Computed values

crystal, symmetry, case, theory, result, lab value
rock-salt rubidium hydride, -, -, DFT (LDA), Hill shear modulus 10.12 GPa; Hill Young's modulus EH 24.74 GPa; single-crystal elastic constant C11 35.50 GPa; single-crystal elastic constant C12 4.50 GPa; single-crystal elastic constant C44 7.56 GPa, -
AlBP2, P-4m2, -, DFT-PBEsol, Hill shear modulus 74.96 GPa; Hill Young's modulus EH 184.9 GPa; single-crystal elastic constant C11 224.3 GPa; single-crystal elastic constant C12 32.18 GPa; single-crystal elastic constant C13 74.12 GPa, -
AlB2-type ZrB2, P6/mmm, at 5 GPa, PET-OMAD-S (machine-learned potential), Hill shear modulus 212.3 GPa; Hill Young's modulus EH 489.0 GPa; single-crystal elastic constant C11 535.7 GPa; single-crystal elastic constant C12 47.85 GPa; single-crystal elastic constant C13 140.9 GPa; single-crystal elastic constant C33 380.5 GPa, "ZrB2 (P6/mmm) at ambient pressure: shear modulus = 220 GPa (ceramic, >95% dense), Young's modulus = 500 GPa (ceramic, 298 K, hot-pressed, transverse direction, some anisotropy, pulse-echo), C11 = 567.8 GPa (single crystal, 300 K), C12 = 56.9 GPa (single crystal, 300 K), C13 = 120.5 GPa (single crystal, 300 K), C33 = 436.1 GPa (single crystal, 300 K)"
diamond (carbon), -, at 9 GPa, PET-OMAD-S (machine-learned potential), Hill shear modulus 486.6 GPa; Hill Young's modulus EH 1079 GPa; single-crystal elastic constant C11 1008 GPa; single-crystal elastic constant C12 186.3 GPa; single-crystal elastic constant C44 544.8 GPa; polycrystalline Poisson's ratio ν (Hill average) 0.109, "C (Fd-3m) at ambient pressure: C12 = 124 GPa (single crystal, 300 K); C (cubic, Fd-3m) at ambient pressure: C11 = 1076.4 GPa (298 K), C44 = 576 GPa (single crystal); C (diamond, Fd-3m) at ambient pressure: shear modulus = 532.6 GPa (single crystal, GHz-ultrasonic interferometry), Young's modulus = 1000 GPa, Poisson's ratio = 0.07 (indenter)"
cubic lithium antimonide, -, +0.8% uniaxial strain along [110], DFT-PBEsol, Hill shear modulus 27.24 GPa; Hill Young's modulus EH 64.12 GPa; strain energy Es 0.236 meV per atom; polycrystalline Poisson's ratio ν (Hill average) 0.177; polycrystalline longitudinal elastic wave velocity vl 4.488 km s⁻¹, -
NaYSe2, No. 166, -, DFT (LDA), Hill shear modulus 28.89 GPa; Hill Young's modulus EH 71.56 GPa; single-crystal elastic constant C11 99.54 GPa; single-crystal elastic constant C12 26.57 GPa; single-crystal elastic constant C13 26.07 GPa, -
delafossite AgInO2, R-3m, -, DFT-PBEsol, Hill shear modulus 31.58 GPa; Hill Young's modulus EH 87.38 GPa; single-crystal elastic constant C11 172.7 GPa; single-crystal elastic constant C12 73.93 GPa; single-crystal elastic constant C13 90.44 GPa, -
NbTaW2, No. 35, -, PET-OMat-S (machine-learned potential), Hill shear modulus 71.05 GPa; Hill Young's modulus EH 193.2 GPa; polycrystalline Poisson's ratio ν (Hill average) 0.359; polycrystalline longitudinal elastic wave velocity vl 4.564 km s⁻¹; transverse sound velocity vt of the polycrystalline aggregate 2.138 km s⁻¹; ΘD (elastic) 277.9 K, -
rock-salt lead(II) sulfide, -, started as Pmmn, PET-OMAD-S (machine-learned potential), Hill shear modulus 25.23 GPa; Hill Young's modulus EH 65.33 GPa; single-crystal elastic constant C11 135.8 GPa; single-crystal elastic constant C12 11.50 GPa; single-crystal elastic constant C44 12.30 GPa; energy difference ΔE vs. the rock salt (B1) structure 0.25 meV per atom, "shear modulus = 33 GPa (cubic, polycrystal, 293 K), Young's modulus = 83.3 GPa (galena, isotropic mean value for mineral), C11 = 127 GPa (rock salt, 300 K), C12 = 29.8 GPa (galena, single crystal, 298 K), C44 = 23 GPa (300 K)"
cubic perovskite rubidium magnesium fluoride, No. 221, -, PET-OMAD-S (machine-learned potential), Hill shear modulus 44.36 GPa; Hill Young's modulus EH 110.3 GPa; single-crystal elastic constant C11 124.8 GPa; single-crystal elastic constant C12 45.17 GPa; single-crystal elastic constant C44 47.68 GPa; highest Gamma-point phonon wavenumber of the calculated cell 457.4 cm⁻¹, -
CsCl-type ScAg, -, -, PET-OMAD-S (machine-learned potential), Hill shear modulus 32.17 GPa; Hill Young's modulus EH 85.75 GPa; single-crystal elastic constant C11 107.4 GPa; single-crystal elastic constant C12 74.56 GPa; single-crystal elastic constant C44 50.31 GPa; polycrystalline Poisson's ratio ν (Hill average) 0.333, -
CdMgS2, R3m, -, PET-OMAD-S (machine-learned potential), Hill shear modulus 16.90 GPa; Hill Young's modulus EH 46.21 GPa; single-crystal elastic constant C11 85.90 GPa; single-crystal elastic constant C12 46.85 GPa; single-crystal elastic constant C13 41.16 GPa; single-crystal elastic constant C33 90.84 GPa, -
rock-salt rubidium chloride, No. 225, -, DFT-PBEsol, Hill shear modulus 8.39 GPa; Hill Young's modulus EH 21.55 GPa; single-crystal elastic constant C11 38.95 GPa; single-crystal elastic constant C12 5.41 GPa; single-crystal elastic constant C44 5.07 GPa; polycrystalline Poisson's ratio ν (Hill average) 0.283, "shear modulus = 7.5 GPa (cubic, 293 K, polycrystalline average calculated from single-crystal elastic data), Young's modulus = 19.73 GPa (NaCl structure, polycrystal, 298 K, Voigt-Reuss-Hill average of single-crystal constants, from single-crystal elastic constants), C11 = 36.45 GPa (rock salt, single crystal), C12 = 6.15 GPa (NaCl structure, single crystal, 298 K, adiabatic, ultrasonic), C44 = 4.7 GPa (295 K), Poisson's ratio = 0.295 (rock salt, 298 K, Hill average of single-crystal elastic constants, ultrasonic pulse)"
sodium hexafluoroantimonate(V), No. 225, at 5 GPa, DFT-PBEsol, Hill shear modulus 14.63 GPa; Hill Young's modulus EH 40.34 GPa; single-crystal elastic constant C11 141.6 GPa; single-crystal elastic constant C12 12.46 GPa; single-crystal elastic constant C44 1.53 GPa, -
Ni2AgSn, No. 225, -, PET-OMat-S (machine-learned potential), Hill shear modulus 26.83 GPa; Hill Young's modulus EH 75.43 GPa; single-crystal elastic constant C11 139.1 GPa; single-crystal elastic constant C12 130.4 GPa; single-crystal elastic constant C44 70.05 GPa; polycrystalline Poisson's ratio ν (Hill average) 0.406, -
YSc3Sb4, No. 221, -, PET-OMAD-S (machine-learned potential), Hill shear modulus 35.31 GPa; Hill Young's modulus EH 90.40 GPa; highest Gamma-point phonon wavenumber of the calculated cell 207.5 cm⁻¹; ΔE_mix vs. Fm-3m YSb and Fm-3m ScSb 27.74 meV per atom; polycrystalline Poisson's ratio ν (Hill average) 0.280; polycrystalline longitudinal elastic wave velocity vl 4.481 km s⁻¹, -
AgSbTe2, R-3m, -, PET-OMAD-S (machine-learned potential), Hill shear modulus 21.59 GPa; Hill Young's modulus EH 57.13 GPa; single-crystal elastic constant C11 84.67 GPa; single-crystal elastic constant C12 37.31 GPa; single-crystal elastic constant C13 43.45 GPa; single-crystal elastic constant C33 67.22 GPa, -
zinc-blende beryllium selenide, -, -, DFT-PBEsol, Hill shear modulus 53.60 GPa; Hill Young's modulus EH 131.3 GPa; single-crystal elastic constant C11 130.7 GPa; single-crystal elastic constant C12 53.73 GPa; single-crystal elastic constant C44 66.93 GPa; highest Gamma-point phonon wavenumber of the calculated cell 610.1 cm⁻¹, -
fcc iridium, -, -, GFN1-xTB (tight binding), Hill shear modulus 109.2 GPa; Hill Young's modulus EH 279.4 GPa; single-crystal elastic constant C11 349.9 GPa; single-crystal elastic constant C12 141.9 GPa; single-crystal elastic constant C44 112.7 GPa; polycrystalline Poisson's ratio ν (Hill average) 0.280, "shear modulus = 208 GPa (293 K), Young's modulus = 528 GPa, C11 = 580 GPa (fcc, 298 K), C12 = 249 GPa (fcc), C44 = 256 GPa (fcc, 298 K), Poisson's ratio = 0.26 (fcc, 298 K, annealed)"
hexagonal-diamond Ge, P63/mmc, at 6 GPa, DFT-PBEsol, Hill shear modulus 50.01 GPa; Hill Young's modulus EH 127.8 GPa; single-crystal elastic constant C11 168.8 GPa; single-crystal elastic constant C12 64.86 GPa; single-crystal elastic constant C13 48.54 GPa; single-crystal elastic constant C33 199.7 GPa, "Ge (Fd-3m) at ambient pressure: shear modulus = 56.4 GPa (isotropic-solid value), Young's modulus = 128 GPa"
MoWSi4, No. 65, -, DFT-r2SCAN, Hill shear modulus 202.5 GPa; Hill Young's modulus EH 468.0 GPa; isotropically averaged Drude plasma energy 2.513 eV; ρ0λ averaged over transport directions 55.03 10⁻¹⁶ Ω m²; polycrystalline Poisson's ratio ν (Hill average) 0.156; polycrystalline longitudinal elastic wave velocity vl 7.827 km s⁻¹, -
Hf2SiGeS2, P-4m2, -, PET-OMAD-S (machine-learned potential), Hill shear modulus 80.44 GPa; Hill Young's modulus EH 201.1 GPa; highest Gamma-point phonon wavenumber of the calculated cell 354.0 cm⁻¹; ΔE_mix vs. P4/nmm HfSiS and P4/nmm HfGeS 4.671 meV per atom; polycrystalline Poisson's ratio ν (Hill average) 0.250; polycrystalline longitudinal elastic wave velocity vl 5.261 km s⁻¹, -
HfNbC2, No. 123, -, PET-OMAD-S (machine-learned potential), Hill shear modulus 160.0 GPa; Hill Young's modulus EH 396.6 GPa; single-crystal elastic constant C11 460.4 GPa; single-crystal elastic constant C12 203.3 GPa; single-crystal elastic constant C13 95.73 GPa; single-crystal elastic constant C33 573.6 GPa, -
WVN2, No. 187, -, PET-OMAD-S (machine-learned potential), Hill shear modulus 193.0 GPa; Hill Young's modulus EH 486.3 GPa; single-crystal elastic constant C11 573.1 GPa; single-crystal elastic constant C12 190.8 GPa; single-crystal elastic constant C13 208.9 GPa; single-crystal elastic constant C33 685.1 GPa, -